Computed values

HSE06@PBE gives the (10-10) face of gallium nitride (GaN) (5.5 Å film) a calculated band gap of 3.11 eV. In the lab, bulk GaN (wurtzite, P63mc) shows a band gap of 3.4 eV (at Γ).
HSE06@PBE gives a sheet of Mo3S5Se in Cm (2 layers) a calculated band gap of 1.71 eV.
PBE0@PBE predicts that the (110) face of Na2LiGaAs2 in Cmce, #64 (13.9 Å film) has a calculated band gap of 1.96 eV.
HSE06@PBE gives the (11-20) face of SrCdZnAs2 in P3m1, #156 (6.5 Å film) a calculated band gap of 1.00 eV.
DFT (PBE) predicts that an atomically thin sheet of titanium disulfide (TiS2) in P63/mmc, #194 (3 layers) (remark: doubtful: the gap is so narrow that the bands may be crossed or inverted) has a calculated band gap of 0.11 eV. As measured, TiS2 (P-3m1) has a band gap of 1.0 eV (film, 1 layer, ARPES).
DFT (PBE) predicts that the (100) face of epsilon-Ag3Sn (9.6 Å film) has a calculated band gap of 0.00 eV. Measurements on bulk Ag3Sn (Pmmn) find a band gap of 0 eV (a metal, no gap).
PBE0@PBE predicts that the (110) face of gallium phosphide (GaP) (5.8 Å film) has a calculated band gap of 1.65 eV. Experimentally, bulk GaP (cubic, F-43m) has a band gap of 2.26 eV (300 K).
DFT-LDA predicts that ordered AlP0.6As0.4 in R3m, #160 has a calculated band gap of 1.22 eV.
DFT (r2SCAN) gives an atomically thin sheet of In5GaTe3Se3 in Cm, #8 (2 layers) a calculated band gap of 1.39 eV.
RPBE gives Li7Sn2 in Cmmm a calculated band gap of 0.00 eV.
DFT (PBE) gives the (010) face of baddeleyite-type TaNO (5.1 Å film) a calculated band gap of 0.68 eV. When bulk TaNO (P21/c) is measured, the band gap is 2.4 eV (powder, diffuse reflectance).
hybrid DFT (HSE06) predicts that indium disilicate (In2Si2O7) in C2/m, #12 has a calculated band gap of 4.97 eV.
DFT (PBE) predicts that the (001) face of ordered SrHf0.5Zr0.5O3 in P21/c, #14 (8.8 Å film) has a calculated band gap of 3.56 eV.
DFT (PBE) gives a (0001) slab of tantalum disilicide (TaSi2) (about 9 Å thick, with As for the outermost Si) a calculated band gap of 0.00 eV.
rev-vdW-DF2 predicts that a sheet of TaAsCl in R3m (3 layers) has a calculated band gap of 0.00 eV.
PBEsol0 gives Cd2Zn4S3TeSe2 in Cm, #8 a calculated band gap of 1.88 eV.
HSE06@PBE predicts that the (100) face of ordered Cd0.5Hg0.5S in Pca21, #29 (3.6 Å film) has a calculated band gap of 2.27 eV.
rSCAN gives an atomically thin sheet of r-boron nitride (1 layer) a calculated band gap of 5.24 eV. As measured, BN (R3m) has an optical gap of 6.15 eV (film, 1 layer, 4 K, deep-UV reflectance contrast).
DFT-LDA predicts that an atomically thin sheet of 3R-molybdenum diselenide (2 layers) has a calculated band gap of 1.05 eV. In the lab, MoSe2 (3-layer polytype, R3m) shows an optical gap of 1.4 eV (nanostructure, 2 layers, 4 K, photoluminescence).
HSE06@PBE predicts that an atomically thin sheet of Janus SnSSe (1 layer) has a calculated band gap of 1.60 eV. In experiments on SnSSe (alloy, P-3m1), the band gap is 1.59 eV (nanostructure, diffuse reflectance).
HSE06@PBE gives the (110) face of cadmium telluride (CdTe) (7.0 Å film) a calculated band gap of 2.13 eV. Measurements on bulk CdTe (F-43m) find a band gap of 1.4 eV (298 K, direct).
HSE06@PBE predicts that a (10-10) slab of barium chloride (BaCl2) (about 14 Å thick) has a calculated band gap of 6.04 eV.
GW (G0W0 from PBEsol) gives TiGe2O6 in C2 a calculated band gap of 6.34 eV.
PBE+D3(BJ) predicts that an atomically thin sheet of β-hafnium nitride iodide (2 layers) has a calculated band gap of 0.95 eV.
HSE06@PBE predicts that the (10-10) face of Al5GaAs6 in P31m, #157 (6.1 Å film) has a calculated band gap of 1.55 eV.
PBE+D3(BJ) predicts that an atomically thin sheet of AuGaS2 in R3m, #160 (1 layer) has a calculated band gap of 0.00 eV.
DFT (PBE) gives the (010) face of GeSi5 in Imm2, #44 (5.8 Å film, hydrogen-capped) a calculated band gap of 1.55 eV.
DFT (PBEsol) gives a (111) film of TiH2 (about 10 Å thick, with F for the outermost H) a calculated band gap of 0.00 eV.
rev-vdW-DF2 predicts that ZrSn3S8 in C2/m, #12 has a calculated band gap of 0.32 eV.
PBE+D3(BJ) gives an atomically thin sheet of LaBiO2I2 in P4mm, #99 (2 layers) a calculated band gap of 1.29 eV.
HSE06@PBE predicts that the (001) surface of rock-salt NaF in Fm-3m (4.5 Å film) has a calculated band gap of 7.69 eV. When bulk NaF (Fm-3m) is measured, the band gap is 11.5 eV (approximate value).
HSE03 gives the (110) surface of chalcopyrite CuGaTe2 in I-42d (8.5 Å film) a calculated band gap of 1.53 eV. As measured, bulk CuGaTe2 (chalcopyrite, I-42d) has a band gap of 1.2 eV (300 K).